Computed values

vdW-DF-cx predicts that Ba2Cd2Au4ZnAg (C222, No. 21) (remark: doubtful) has a mixing energy relative to BaCdAu2Ag and BaCdAu2Zn in the I-4m2 structure of -11.43 meV/atom.

r2SCAN predicts that Mo3C2 (R-3c, No. 167) (remark: doubtful) has a bulk resistivity at room temperature of 99.0 micro-ohm cm. Experiment gives Mo3C2 (phase not stated) a resistivity of 49 μΩ cm (298 K).

PBEsol predicts that LaMnFeGe2 (I-4m2, No. 119) (cell parameters taken from LaMnFeSi2) has a magnetic moment of 0.52 Bohr magnetons per atom.

PBEsol gives M'-type lutetium orthotantalate a frequency of the lowest Γ-point optical mode (negative values denote imaginary frequencies) of 99.46 cm^-1, a mean electronic dielectric constant ε_∞ of 4.807 and a directionally averaged long-wavelength refractive index of 2.192. In experiments on it, the electronic permittivity is 4.18 (M'-type fergusonite, P2/a, ceramic, 300 K, infrared reflectivity fit).